Simulation summary

compound & space group & case & lab value & method & remark & result \\
\hline
AsSbSe2Te & R3m & - & - & MACE-MPA-0+D3(BJ) (machine-learned potential) & - & shear modulus (Hill average) 17.41 GPa; Young's modulus (Hill average) 45.91 GPa; elastic constant C11 76.71 GPa; elastic constant C12 32.00 GPa; elastic constant C13 33.26 GPa; elastic constant C33 44.14 GPa \\
MnCoPdNi & Pmm2 & +2% biaxial strain parallel to (010), zero out-of-plane strain & - & DFT-PBEsol & doubtful & energy relative to the unstrained cell 11.38 meV/atom \\
Zn7S6Se & Imm2 & (001) biaxial strain, ε = -0.5% & - & mBJ & - & electron effective mass 0.26 electron masses \\
cubic perovskite SrNbO3 & Pm-3m & - & - & revPBE & - & density of states within about 0.2 eV of the Fermi level 0.254 states/eV per atom \\
AlB7As8 & Imm2 & - & - & DFT (LDA) & - & calculated smallest direct gap 0.403 eV \\
WCo3PtFe3 & P-4m2 & - & - & MACE-MPA-0 (machine-learned potential) & - & formation energy -0.01 eV per atom \\
Ta2Nb2CuAgAl10 & I4/mmm & +1% biaxial strain in the (001) plane & - & PET-MAD-S 1.6 (machine-learned potential) & - & volume 16.0 Å³ per atom \\
MgCo6P4 & P-6m2 & uniaxially strained by +2% along [0001] & unstrained MgCo6P4 (P-6m2): a = 6.609, c = 3.38 Å (diffraction) & DFT-r2SCAN & - & lattice constant a 6.461 Å; lattice constant c 3.403 Å; density 6.773 g/cm³; mean distance to the nearest neighbour 2.243 Å; shortest distance from Mg to its first shell of neighbours 2.688 Å; longest distance from Mg to its first shell of neighbours 2.811 Å \\